First-principles data

Task: estimate the PBE+D3(BJ) result for ordered InSe0.5S0.5 (P-6m2).
Answer: electron effective mass 0.09 m0

Q: What does vdW-DF-C09 give for Al2BaO6Zr (R32)?
A: The electron effective mass is 1.44 m0.

Task: estimate the PBE result for a nanosheet of BaGeO2.
Answer: electron effective mass 1.20 m0

Q: What does PBE+D3 give for wurtzite AlSb (P63mc) (+1.5% biaxial strain in the (0001) plane)?
A: The electron effective mass is 0.15 m0.
Experimentally, unstrained AlSb (F-43m) has an electron mass of 0.3 m_e (mean value).

Q: What does optB88-vdW give for ordered W0.5Mo0.5Se1.25Te0.75 (P3m1) (remark: doubtful: the gap is so narrow that the bands may be inverted)?
A: The electron effective mass is 0.85 m0.

Task: estimate the PBEsol result for HfO6SnSr2 (Fm-3m).
Answer: electron effective mass 0.35 m0

Q: What does optB88-vdW give for 2H-Se2W?
A: The electron effective mass is 0.55 m0.

Task: estimate the r2SCAN result for Cs2F6MoNa (Fm-3m) (remark: doubtful).
Answer: electron effective mass 6.40 m0

Task: estimate the optB88-vdW result for spinel CdIn2S4.
Answer: electron effective mass 0.09 m0
In the lab, CdIn2S4 (Fd-3m) shows an electron mass of 0.19 m_e (single crystal, density-of-states mass from Seebeck and Hall measurements).

Q: What does PBEsol give for AlAs3Ga2 (Imm2) (uniaxially strained by -0.8% along [010])?
A: The electron effective mass is 0.04 m0.

Task: estimate the PBEsol result for ordered Ga0.25Al0.75P0.75As0.25 (R3m) (uniaxially strained by +3% along [0001]).
Answer: electron effective mass 0.33 m0

Task: estimate the WC result for Na2O (Pn-3m).
Answer: electron effective mass 0.24 m0

Task: estimate the LDA result for FeKSe2 (C2/c) (under biaxial strain of -1.5% in the (001) plane).
Answer: electron effective mass 1.99 m0

Q: What does PBEsol give for ordered Ga0.5In0.5N (R-3m)?
A: The electron effective mass is 0.28 m0.

Task: estimate the LDA result for AlCdGaTe4 (I-4).
Answer: electron effective mass 0.13 m0

Task: estimate the LDA result for MgO (Fm-3m) (uniaxially strained by +3% along [111]).
Answer: electron effective mass 0.36 m0